- Ta3Mo4 in I4mm, No. 107: EAM (force field) bulk modulus 227 GPa
- LaGa2 in P6/mmm, No. 191: WC electronic DOS in a window of about ±0.2 eV centered on the Fermi energy 0.572 states/eV per atom, average electron speed at the Fermi level 4.417 10⁵ m/s
- Rn in Fm-3m, No. 225: DFT-LDA directional harmonic mean hole mass ⟨1/m_h*⟩⁻¹ 1.473 m₀
- SnPb4S2Te3 in I4mm, No. 107: r2SCAN meta-GGA computed bandgap energy 0.16 eV
- C3S8 in P-1, No. 2, at 1 GPa: optB88-vdW cell volume per atom 19.4 Å^3/atom; vs expt.: C3S8 (P-1) at ambient pressure: volume = 20.98 Å³/atom (diffraction)
- Fe3CoPdNi in P3m1, No. 156: DFT-LDA magnetic moment per atom 1.68 μ_B/atom
- TaSn3S3Se5 in Pm, No. 6: r2SCAN+rVV10 (remark: doubtful: the average over energy may be far from the value at the Fermi level itself, and can even change the other way) electronic DOS in a window of about ±0.4 eV centered on the Fermi energy 0.182 states/eV per atom
- PbZn4S5 in I-4m2, No. 119: MS0 average electron effective mass 0.98 m₀
- MnH12TeO9 in R3, at 3 GPa: r2SCAN meta-GGA computed bandgap energy 2.89 eV
- MnRuBr6 in C2/m, No. 12: r2SCAN+rVV10 computed bandgap energy 0.00 eV
- YAl6BN8 in P3m1: HSE06 hybrid DFT density 3.641 g/cm3, mean nearest-neighbour distance 1.850 Å, lattice parameter a 3.117 Å, lattice parameter c 20.25 Å, mean distance d_avg of the 4 nearest atoms from the Y site 2.147 Å
- Li in Im-3m: DFT (PBEsol) density 0.572 g/cm3, mean nearest-neighbour distance 2.969 Å, lattice parameter a 3.428 Å, mean distance d_avg of the 8 nearest atoms from the Li site 2.969 Å; vs expt.: density = 0.534 g/cm³ (at STP), a = 3.51 Å (bcc, 298 K)
- Pt2PbSi2 in P63/mmc, No. 194: r2SCAN meta-GGA lattice parameter a 4.067 Å, lattice parameter c 13.01 Å, density 11.65 g/cm3, mean nearest-neighbour distance 2.490 Å
- TiZrVS6 in P3m1, No. 156, in the unit cell of HfZrVS6: DFT (PBEsol) magnetic moment per atom 0.12 μ_B/atom
- C7BrF4N in Pna21, at 4 GPa: revM11 computed bandgap energy 8.98 eV
- AlSnO3 in P-31m, No. 162: AM05 average electron effective mass 0.31 m₀